Simulation summary

1. Ga1 Ni6 Si1 (P4/mmm), +1% uniaxial strain parallel to [110]: optB88-vdW density of states within about 0.2 eV of the Fermi level 0.921 states/eV per atom
2. MoGa4 (Immm): PBE density of states within about 0.2 eV of the Fermi level 0.279 states/eV per atom
3. Si4 Ta1 Ti3 (Pmmm), biaxially strained by +1.6% in the (001) plane: r2SCAN density of states within about 0.2 eV of the Fermi level 0.570 states/eV per atom, energy relative to the unstrained cell 3.703 meV/atom, mean in-plane stress, positive in tension 2.638 GPa
4. Al1 Co2 Mo1 (P4/mmm): BLYP density of states within about 0.2 eV of the Fermi level 0.515 states/eV per atom, mean Fermi velocity 3.747 10⁵ m/s
5. Ba2 Fe1 O6 Zr1 (Fm-3m), P = 6 GPa: PBEsol density of states within about 0.2 eV of the Fermi level 0.368 states/eV per atom, spin polarisation near the Fermi level -99.48 %, largest spin moment on one atom 1.595 μB
6. V2MoReS8, sheet: r2SCAN density of states within about 0.2 eV of the Fermi level 0.362 states/eV per atom
7. Na (Im-3m): r²SCAN+D3(BJ) density of states within about 0.2 eV of the Fermi level 0.432 states/eV per atom, mean Fermi velocity 11.29 10⁵ m/s, shear modulus (Hill average) 3.02 GPa, Young's modulus (Hill average) 8.07 GPa, elastic constant C11 9.23 GPa, elastic constant C12 7.57 GPa; vs experiment: shear modulus = 1.7 GPa (295 K, acoustic), Young's modulus = 6.8 GPa (bcc, 298 K), C11 = 7 GPa (bcc, single crystal, 298 K), C12 = 6.22 GPa (cubic, single crystal, 299 K)
8. Re1 Sn1 Te4 (P-6m2), P = 4 GPa: rev-vdW-DF2 density of states within about 0.2 eV of the Fermi level 0.757 states/eV per atom
9. rutile iridium oxide, +1% uniaxial strain parallel to [001]: WC density of states within about 0.2 eV of the Fermi level 0.479 states/eV per atom
10. C1 Hf1 N1 Zr1 (Cm), biaxially strained by +2% in the (010) plane: PBE density of states within about 0.2 eV of the Fermi level 0.256 states/eV per atom, energy relative to the unstrained cell 15.74 meV/atom, mean in-plane stress, positive in tension 10.02 GPa
11. Cu3 In4 Sn1 (P4mm): PBE+D3 (remark: doubtful) density of states within about 0.2 eV of the Fermi level 0.432 states/eV per atom
12. Al1 Au2 Ga1 O4 (P-3m1), at the lattice parameters of In2GaAlO4: PBE (remark: doubtful) density of states within about 0.2 eV of the Fermi level 0.072 states/eV per atom
13. Ag2 Sc1 (I4/mmm): WC density of states within about 0.2 eV of the Fermi level 0.421 states/eV per atom, mean Fermi velocity 5.015 10⁵ m/s
14. Ge2 Mo1 Si2 W1 (Amm2), biaxially strained by -0.5% in the (001) plane: PBE density of states within about 0.2 eV of the Fermi level 0.157 states/eV per atom, energy relative to the unstrained cell 1.050 meV/atom, mean in-plane stress, positive in tension -2.199 GPa
15. As1 C1 Nb1 W1 (Pmma): PBEsol density of states within about 0.2 eV of the Fermi level 0.544 states/eV per atom
16. beta-tin silicon: LDA density of states within about 0.2 eV of the Fermi level 0.350 states/eV per atom, mean Fermi velocity 12.61 10⁵ m/s
17. Co1 Ge5 Y1 (P4/mmm): LDA density of states within about 0.2 eV of the Fermi level 0.599 states/eV per atom
18. CuPF4 (Cmmm), at 12 GPa: PBEsol density of states within about 0.2 eV of the Fermi level 0.427 states/eV per atom, spin polarisation near the Fermi level -66.79 %, largest spin moment on one atom 0.206 μB
19. KRbCu2F6 (Fm-3m): PBE density of states within about 0.2 eV of the Fermi level 0.359 states/eV per atom, shear modulus (Hill average) 31.79 GPa, Young's modulus (Hill average) 82.98 GPa, elastic constant C11 107.9 GPa, elastic constant C12 52.50 GPa, elastic constant C44 34.85 GPa
20. Mo1 N2 Ti1 (P6_3/mmc): LDA density of states within about 0.2 eV of the Fermi level 0.405 states/eV per atom
21. Bi1 Nb6 Sb1 (Pm-3), biaxially strained by -0.5% in the (001) plane: PBE (remark: doubtful) density of states within about 0.2 eV of the Fermi level 0.445 states/eV per atom
22. C2 W1 Zr1 (Pmm2), -1% uniaxial strain parallel to [001]: PBE density of states within about 0.2 eV of the Fermi level 0.761 states/eV per atom, mean Fermi velocity 2.906 10⁵ m/s, energy relative to the unstrained cell 1.397 meV/atom, uniaxial stress, positive in tension -3.834 GPa
23. V3Ga (P63/mmc): SCAN density of states within about 0.2 eV of the Fermi level 0.892 states/eV per atom, spin polarisation near the Fermi level -11.99 %, largest spin moment on one atom 0.560 μB
24. N3 Sc2 Y1 (I4/mmm), at the lattice parameters of Sc2InN3: LDA density of states within about 0.2 eV of the Fermi level 0.037 states/eV per atom